Computed values

Experiment gives LiGeTaO5 (C2/c) a = 7.589, b = 8.13, c = 7.509 Å (diffraction structure determination, on the paper's own axes). When LiGeTaO5 [C2/c] (+1.2% uniaxial strain along [010]) is calculated with DFT (PBEsol), the cell parameter a is 7.583 Å, the b lattice parameter is 8.219 Å, the unit-cell edge length c is 7.486 Å, the volumetric mass density is 5.566 g/cm3, the mean distance to the closest neighbouring atom is 1.833 Å and the smallest first-neighbour distance of oxygen is 1.756 Å.
In experiments on unstrained BN (graphite-like, P63/mmc), the density is 2.25 g/cm³ (crystal specific gravity). In experiments on unstrained BN (hexagonal, P63/mmc), a = 2.51, c = 6.69 Å (293 K). When h-BN [P6_3/mmc] (-0.5% biaxial strain in the (0001) plane) is calculated with rev-vdW-DF2, the cell parameter a is 2.497 Å, the unit-cell edge length c is 6.543 Å, the volumetric mass density is 2.332 g/cm3, the mean distance to the closest neighbouring atom is 1.442 Å, the smallest first-neighbour distance of nitrogen is 1.442 Å and the maximum first-shell bond length around nitrogen is 1.442 Å.
As measured, SrGe2 (P-3m1) has a = 4.104, c = 5.165 Å (experimental value quoted from Evers et al.). We ran DFT (PBE) on SrGe2 [P-3m1] and found that its cell parameter a is 4.171 Å, its unit-cell edge length c is 5.197 Å, its volumetric mass density is 4.940 g/cm3 and its mean distance to the closest neighbouring atom is 2.804 Å.
We ran DFT (PBE) on InGaAl2O6 [R3] and found that its cell parameter a is 5.069 Å, its unit-cell edge length c is 13.49 Å, its volumetric mass density is 5.549 g/cm3, its mean distance to the closest neighbouring atom is 1.926 Å, its smallest first-neighbour distance of oxygen is 1.888 Å and its maximum first-shell bond length around oxygen is 2.095 Å.
We ran PBE+U on Cu2Fe4V6O17 [Cm] and found that its cell parameter a is 15.63 Å, its b lattice parameter is 6.332 Å, its unit-cell edge length c is 11.53 Å and its β (conventional cell) is 132.0 degrees.
We ran DFT (PBEsol) on Si3C2Ge [Cm] (-1.6% biaxial strain in the (001) plane) and found that its cell parameter a is 14.31 Å, its b lattice parameter is 3.083 Å, its volumetric mass density is 3.934 g/cm3, its mean distance to the closest neighbouring atom is 1.967 Å and its smallest first-neighbour distance of carbon is 1.872 Å.
In experiments on Na2CO3 (C2/m), a = 8.905, b = 5.237, c = 6.045 Å (on the paper's own axes) and the density is 2.53 g/cm³ (printed as specific gravity). When Na2CO3 [C2/m] is calculated with DFT (PBE), the cell parameter a is 8.959 Å, the b lattice parameter is 5.340 Å, the unit-cell edge length c is 6.144 Å, the volumetric mass density is 2.450 g/cm3, the mean distance to the closest neighbouring atom is 1.692 Å and the β (conventional cell) is 102.2 degrees.
When BaSrTi2O6 [R3m] (+1.5% biaxial strain in the (0001) plane) is calculated with DFT (PBEsol), the cell parameter a is 5.669 Å, the unit-cell edge length c is 13.63 Å, the volumetric mass density is 5.471 g/cm3, the mean distance to the closest neighbouring atom is 2.057 Å, the smallest first-neighbour distance of barium is 2.746 Å and the maximum first-shell bond length around barium is 2.856 Å.
When CaCuAlSb2 [P3m1] is calculated with DFT (PBEsol), the cell parameter a is 4.389 Å, the unit-cell edge length c is 7.574 Å, the volumetric mass density is 4.918 g/cm3, the mean distance to the closest neighbouring atom is 2.693 Å, the smallest first-neighbour distance of antimony is 2.548 Å and the maximum first-shell bond length around antimony is 2.733 Å.
When AuCu3OS [R3m] is calculated with DFT (PBE) (remark: doubtful), the cell parameter a is 6.561 Å, the unit-cell edge length c is 8.488 Å and the average of the 2 shortest interatomic distances from the Au site is 2.190 Å.
When SnSi2O6 [C2] is calculated with DFT (PBE), the cell parameter a is 9.363 Å, the b lattice parameter is 4.963 Å, the unit-cell edge length c is 5.765 Å, the volumetric mass density is 3.358 g/cm3, the mean distance to the closest neighbouring atom is 1.669 Å and the β (conventional cell) is 90.75 degrees.
When Nb2W2S7Se [P3m1] (-1.5% uniaxial strain along [1-100]) is calculated with PBE+D3(BJ), the cell parameter a is 3.203 Å, the unit-cell edge length c is 24.23 Å, the volumetric mass density is 6.547 g/cm3, the mean distance to the closest neighbouring atom is 2.434 Å, the smallest first-neighbour distance of selenium is 2.564 Å and the maximum first-shell bond length around selenium is 2.574 Å.
When Sn2SbNbO6 [Pmm2] is calculated with DFT (PBEsol), the cell parameter a is 3.982 Å, the b lattice parameter is 5.633 Å, the unit-cell edge length c is 6.637 Å, the volumetric mass density is 6.114 g/cm3 and the mean distance to the closest neighbouring atom is 2.030 Å.
We ran DFT (PBEsol) on MoRu4 [P-6m2] and found that its cell parameter a is 2.710 Å, its unit-cell edge length c is 21.56 Å, its volumetric mass density is 12.11 g/cm3, its mean distance to the closest neighbouring atom is 2.647 Å, its smallest first-neighbour distance of ruthenium is 2.624 Å and its maximum first-shell bond length around ruthenium is 2.715 Å.
We ran r2SCAN meta-GGA on TaNbGa6 [P4/mmm] (+1.5% biaxial strain in the (001) plane) and found that its cell parameter a is 3.846 Å, its unit-cell edge length c is 8.633 Å, its volumetric mass density is 9.000 g/cm3, its mean distance to the closest neighbouring atom is 2.720 Å, its smallest first-neighbour distance of tantalum is 2.720 Å and its maximum first-shell bond length around tantalum is 2.887 Å.
We ran DFT (PBEsol) on KFeSe2 [C2/c] (-1.5% biaxial strain in the (001) plane) and found that its cell parameter a is 7.009 Å, its b lattice parameter is 11.35 Å, its unit-cell edge length c is 5.448 Å, its volumetric mass density is 4.204 g/cm3, its mean distance to the closest neighbouring atom is 2.563 Å and its smallest first-neighbour distance of selenium is 2.307 Å.
When FeCoB2 [Amm2] is calculated with DFT (PBE), the cell parameter a is 3.002 Å, the b lattice parameter is 2.869 Å, the unit-cell edge length c is 7.310 Å, the volumetric mass density is 7.194 g/cm3 and the mean distance to the closest neighbouring atom is 1.967 Å.
In experiments on ZnSe (F-43m), a = 5.65 Å (zinc blende) and the density is 5.27 g/cm³ (300 K). When zinc-blende ZnSe [F-43m] is calculated with DFT (PBEsol), the cell parameter a is 5.630 Å, the volumetric mass density is 5.373 g/cm3 and the mean distance to the closest neighbouring atom is 2.438 Å.
When SrPbTiSnO6 [Pmm2] (-1.5% biaxial strain in the (001) plane) is calculated with DFT-LDA, the cell parameter a is 5.474 Å, the b lattice parameter is 5.483 Å, the unit-cell edge length c is 4.101 Å, the volumetric mass density is 7.521 g/cm3, the mean distance to the closest neighbouring atom is 2.037 Å and the smallest first-neighbour distance of strontium is 2.623 Å.
We ran DFT (PBE) on Li2PbSn [P4/mmm] and found that its cell parameter a is 4.966 Å, its unit-cell edge length c is 3.500 Å, its volumetric mass density is 6.538 g/cm3, its mean distance to the closest neighbouring atom is 3.038 Å, its smallest first-neighbour distance of lead is 3.038 Å and its maximum first-shell bond length around lead is 3.038 Å.
When PbSrZrSnO6 [P4/mmm] (at 2.5 GPa) is calculated with DFT (PBEsol), the cell parameter a is 4.092 Å, the unit-cell edge length c is 16.28 Å, the volumetric mass density is 7.320 g/cm3, the mean distance to the closest neighbouring atom is 2.200 Å, the smallest first-neighbour distance of zirconium is 2.047 Å and the maximum first-shell bond length around zirconium is 2.074 Å.
When WMo3Se2Te6 [Cm] (-1% uniaxial strain along [010]) is calculated with rev-vdW-DF2, the cell parameter a is 28.47 Å, the b lattice parameter is 3.442 Å, the unit-cell edge length c is 6.028 Å, the volumetric mass density is 8.002 g/cm3, the mean distance to the closest neighbouring atom is 2.638 Å and the smallest first-neighbour distance of tungsten is 2.544 Å.
Experiment gives SiO2 (C2221) a = 5.034, b = 8.755, c = 8.212 Å (diffraction, on the paper's own axes). Experiment gives unstrained SiO2 (α-tridymite, C2221) a density of 2.26 g/cm³ (natural mineral). We ran DFT (PBEsol) on orthorhombic tridymite (SiO2) [C2221] (+4.5% uniaxial strain along [010]) and found that its cell parameter a is 4.979 Å, its b lattice parameter is 9.239 Å, its unit-cell edge length c is 8.196 Å, its volumetric mass density is 2.117 g/cm3, its mean distance to the closest neighbouring atom is 1.615 Å and its smallest first-neighbour distance of silicon is 1.609 Å.
Measurements on AlN (P63mc) find a = 3.111, c = 4.978 Å (wurtzite, bulk macrocrystals) and a density of 3.26 g/cm³ (hexagonal, theoretical). When AlN is calculated with DFT (PBEsol), the cell parameter a is 3.113 Å, the unit-cell edge length c is 4.982 Å, the volumetric mass density is 3.256 g/cm3, the mean distance to the closest neighbouring atom is 1.891 Å and the shortest distance between aluminum and a neighbouring atom is 1.891 Å.